Calculated properties

| Compound | Symmetry | System | experimental value | Theory | Remark | Result |
|---|---|---|---|---|---|---|
| InGaAl2Sb4 | Cm | - | - | PBE | - | volume per atom 31.6 Å^3/atom |
| MgO (magnesium oxide) | #166 | neutral vacant Mg site (VMg), -2.4% biaxial strain in the (111) plane, 32-atom supercell | - | PBE | - | average outward breathing displacement of the defect's nearest neighbours 0.089 Å; largest displacement magnitude among host-lattice atoms 0.089 Å |
| Mg2C2O3Se3 | #5 | N replacing O (NO) (3-fold site), sublattice concentration 1/9 | - | PBE | - | unit-cell parameter a 8.131 Å; unit-cell edge length b 8.599 Å; c-axis lattice parameter 5.923 Å; avg. dopant–NN distance 1.253 Å; relative change in mean atomic volume 0.643 % |
| WVN2 | P-3m1 | (10-10) surface, 4.9 Å film | - | PBE | - | average nearest-neighbor distance 2.038 Å; film thickness (nucleus to nucleus) 3.707 Å; minimum distance between any two atoms 2.014 Å |
| SrCl2 (strontium chloride) | - | thin film exposing the (010) face, approximately 13 Å thick, with F on the outermost Cl sites | - | PBEsol | - | average nearest-neighbor distance 2.696 Å; vertical distance between the top and bottom atoms 11.17 Å; nearest-neighbour separation between a substitutional atom and the host film 2.412 Å |
| GaAl4AsP4 | #82 | - | - | PBE+D3(BJ) | doubtful: it includes the strain energy of another functional's geometry | formation energy per atom -0.55 eV atom⁻¹ |
| BiSbTe3 | R3m | - | - | PBE+D3(BJ) | - | volume per atom 32.5 Å^3/atom |
| NbV3O8 (niobium vanadium oxide) | #21 | - | - | PBE+U | - | net magnetization 0.33 μB/atom |
| Hf2Pt2SeS7 | - | 2D sheet | - | PBEsol | doubtful | E_vac − E_CBM 4.96 eV |
| In4YGaAl6N12 | #1 | neutral antisite Ga on the In sublattice (GaIn) (site 1 of 4), 24-atom host supercell, chemical potentials taken from the elemental phases | - | r²SCAN+D3(BJ) | - | formation energy -0.91 eV |
| W-Mo compound W4Mo3 | #139 | - | - | EAM (force field) | - | frequency of the lowest Γ-point optical mode (negative values denote imaginary frequencies) 81.33 cm⁻¹ |
| ordered ZnS0.5Te0.5 (11-20) | #160 | 6.1-Å-thick slab | bulk ZnS0.5Te0.5 (alloy): band gap = 2.36 eV | HSE06@PBE | - | calculated band gap 2.58 eV |
| Sb2Te3 | #166 | 2D sheet, 2 monolayers | bulk Sb2Te3 (layered quintuple-layer structure, R-3m): band gap = 0.2 eV (scanning tunneling spectroscopy) | vdW-DF-cx | - | calculated band gap 0.45 eV |
| YSc5N6 (yttrium scandium nitride) | #12 | (100) slab, 9.6-Å-thick slab | - | r2SCAN | doubtful: it includes the strain energy of another functional's geometry | γ_surf 3.06 J/m2 |
| MgCd2Zn3Se6 (magnesium cadmium zinc selenide) | #157 | - | - | PBE+D3(BJ)+U | - | average electron effective mass 0.12 m₀ |
| ordered Ge0.5Si0.5O2 (010) | #65 | 12.3-Å-thick slab | - | PBEsol | - | calculated minimum direct energy gap 2.383 eV |